| Compound | Symmetry | Case | Theory | Remark | Result | expt. |
|---|---|---|---|---|---|---|
| Mg5S4Te | R3m | - | PBE+D3(BJ) | doubtful: it includes the strain energy of another functional's geometry | formation enthalpy -1.32 eV/atom | - |
| Bi2Sb4Se6Te3 | - | 2D sheet | DFT (PBE) | - | electron affinity (EA) 4.82 eV | - |
| ScInGaAlS6 | R3 | -1.5% biaxial strain in the (11-20) plane | DFT (PBE) | - | strain energy 3.891 meV atom⁻¹; avg. in-plane stress (+ = tension) -2.005 GPa | - |
| cubic Laves phase Co2Zr | - | - | DFT (PBE) | doubtful | net magnetic moment μ 0.11 μB/atom | - |
| magnesium zinc oxide (MgZn2O3) | Cm | - | DFT-LDA | - | calculated smallest direct gap 1.476 eV | MgZn2O3 (alloy, P63mc): band gap 3.99 eV (film, optical transmission) |
| magnesium zinc oxide (MgZnO2) | R-3m | +2.4% [0001] uniaxial strain, lateral dimensions fixed | rigid-ion Morse (force field) | - | strain energy 5.382 meV atom⁻¹; uniaxial tensile stress (negative in compression) 7.656 GPa | - |
| GeAs2S2Te2 | I-4m2 | - | PET-OMat-S (machine-learned potential) | without LO-TO splitting | highest optical phonon frequency at Γ 235 1/cm | - |
| lithium cadmium zinc fluoride (Li2CdZnF6) | R3 | ε_biax = -1% in the (11-20) plane | SevenNet-l3i5 (machine-learned potential) | - | strain energy 0.651 meV atom⁻¹; avg. in-plane stress (+ = tension) -0.902 GPa | - |
| Mg-Pr-Ni compound Mg2PrNi9 | R-3m | - | DFT (PBE) | - | formation enthalpy -0.24 eV/atom | - |
| rock-salt LiCl | Fm-3m | - | SCAN | doubtful | hole conductivity effective mass (directional harmonic mean) 1.171 m_e | - |
| silver copper tin selenide (AgCuSnSe3) | Cm | - | r2SCAN meta-GGA | doubtful | DOS within ~0.2 eV of EF 0.050 states/eV per atom | - |
| orthorhombic lithium magnesium nitride | - | (100)-plane biaxial strain: -4.5%, cell clamped out of plane | DFT (PBEsol) | - | total (electronic + ionic) dielectric constant 10.1 | - |
| Al6N5P | Cm | ε_biax = -1% in the (001) plane | HSE06@PBE | - | calculated E_gap 1.40 eV | - |
| ZrPtS2Se2 | - | sheet, +0.8% biaxial strain in its plane | r2SCAN meta-GGA | doubtful: the k-points may have missed a band edge, or a crossing of bands | electron band mass 0.43 m_e | - |
| CGePb2 | P3m1 | - | MACE-MPA-0 (machine-learned potential) | - | formation enthalpy 0.94 eV/atom | - |
| rock-salt titanium nitride | Fm-3m | - | optB88-vdW | - | cell volume per atom 9.6 Å³ per atom | volume 9.51 Å³/atom (diffraction) |
| SrH4O3 | Pmc21 | +1.6% biaxial strain in the (100) plane | PBE+D3(BJ) | - | first-shell H bond distance (max.) 1.015 Å; out-of-plane strain ε⊥ for the (100) orientation -0.927 % | - |
| BIn4P3Sb2 | R3m | - | vdW-DF2 | - | DOS within ~0.2 eV of EF 0.162 states/eV per atom | - |
| lithium copper cobalt oxide (Li4CuCoO4) | P2/m | ε_biax = -0.5% in the (001) plane | DFT (PBE) | - | first-shell Co bond distance (max.) 1.893 Å; out-of-plane strain ε⊥ for the (001) orientation 0.372 % | - |
| W3MoSe4Te4 | Cm | +0.8% biaxial strain in the (100) plane | MACE-MPA-0+D3(BJ) (machine-learned potential) | - | cell volume per atom 22.8 Å³ per atom | - |
| vanadium titanium niobium oxide (VTiNbO6) | Cm | ε_biax = -3% in the (001) plane | r2SCAN meta-GGA | - | max. atomic spin moment ms 1.685 μ_B | - |
| indium gallium antimonide (In2GaSb3) | P3m1 | - | DFT (PBEsol) | - | cell volume per atom 32.6 Å³ per atom | - |
| antiperovskite CCo3Mg | Pm-3m | ferromagnetic (111) planes stacked antiferromagnetically | DFT-LDA | - | DOS within ~0.4 eV of EF 0.985 states/eV per atom; max. atomic spin moment ms 0.000 μ_B | - |
| LuGa3O6 | R3 | - | MACE-MPA-0+D3(BJ) (machine-learned potential) | - | min. optical phonon freq. at Γ (imag. as negative) 132.5 1/cm | - |